Calculated properties

| crystal | symmetry | system | functional | result | observed |
|---|---|---|---|---|---|
| Co$_{2}$FeSi | P4/mmm, tetragonal | using the FeCo$_{2}$Ga cell parameters | DFT (LDA) | near-Fermi-level density of states (DOS, window half-width ≈ 0.2 eV) 0.992 states/eV per atom; Fermi velocity averaged over the Fermi surface 2.231 10⁵ m/s; electron spin polarization in an energy window around E$_{F}$ -60.10 %; maximum spin magnetic moment on a single atom 2.569 μ_B; magnetocrystalline anisotropy per atom (positive favours an easy axis over an easy plane) -0.032 meV atom⁻¹; volumetric magnetocrystalline anisotropy K$_{mc}$ (positive for easy axis, negative for easy plane) -0.475 MJ/m³ | unstrained Co2FeSi (L2_1 full Heusler, Fm-3m): ordered moment 2.6 μB (for Fe, 300 K, XMCD at L2) |
| Pt$_{3}$O$_{4}$ (platinum(II,IV) oxide) | Pm-3n, cubic | -1.5% strain along the [001] axis, no transverse cell relaxation | SevenNet-l3i5 (machine-learned potential) | energy difference ΔE with respect to the unstrained lattice 2.724 meV atom⁻¹; applied uniaxial stress (σ > 0 for tension) -4.544 GPa | - |
| rhombohedral LaAlO3 | R-3c | - | HSE12s | computed direct gap E$_{g}$,dir 5.628 eV; optical transition energy (median) 10.98 eV | band gap 5.6 eV (perovskite) |
| Co3Si | P63/mmc | +3% uniaxial strain along [1-100], other dimensions held | DFT-PBEsol | computed band gap 0.00 eV | unstrained Co3Si (phase not stated): band gap 0 eV (metallic, no gap) |